Simulation summary

compound & symmetry & theory & result & experiment \\
\hline
HfO$_3$Sn & R$\bar{3}$ & a calculation of effective masses (r2SCAN on HSE06's structure, without spin-orbit coupling) & energy separation between the VBM and the opposite-spin valence band edge 0.00 eV & - \\
CaHNiP & P4/nmm & DFT (r2SCAN) & magnetic moment per atom 0.00 Bohr magnetons per atom & - \\
LiGe & I41/amd & DFT (r2SCAN) & spectral width of the hyperbolic region 0.00 eV; C*$_{ab}$ 3; CIELAB lightness 79; color coordinate a* 2; b* color value (+ yellow, − blue) -3; smallest principal value of ħω_p 4.58 eV & - \\
BeLaN$_2$ & Immm & DFT (r2SCAN) & magnetic moment per atom 0.00 Bohr magnetons per atom & - \\
Sr2CuSbBr2 & R3m & r2SCAN+rVV10 & theoretical Kane energy parameter of the lowest vertical band-to-band transition 7.84 eV & - \\
LiP$_4$Ti$_3$ & R$\bar{3}$m & DFT (r2SCAN) & magnetic moment per atom 0.00 Bohr magnetons per atom & - \\
HfSSe & F$\bar{4}$3m & r2SCAN+rVV10 & volume 24.1 Å³ per atom & - \\
cubic antiperovskite ClNa$_3$O & - & the Bethe-Salpeter equation (on r2SCAN's bands) & E$_b$^BSE (lowest singlet exciton) 0.753 eV; first bright exciton energy above S$_1$ 0.000 meV; total oscillator strength per unit volume of the lowest-energy bright exciton 2.45 per nm³; oscillator strength of the first bright exciton along its strongest polarization direction 2.4 per nm³ & - \\
KSbSe$_2$ & C2/c & r2SCAN+rVV10 & CBM effective mass 0.50 m_e & - \\
F$_4$MgNa$_2$ & Pbam & r2SCAN+rVV10 & volume 11.5 Å³ per atom & - \\
CaRhAsF & P4/nmm & DFT (r2SCAN) & crystal density 5.95 g/cm^3; signed distance to the hull of all other phases (positive above) 2 meV/atom; cohesive energy (E$_{coh}$) 4.96 eV atom⁻¹; density of states at the Fermi energy 0.45 per eV per atom & - \\
YZn2 & Imma & r2SCAN+rVV10 & formation enthalpy -0.45 eV atom⁻¹ & formation enthalpy = -143.8 kJ/mol (powder, 298 K, zinc vapour pressure by dew point) \\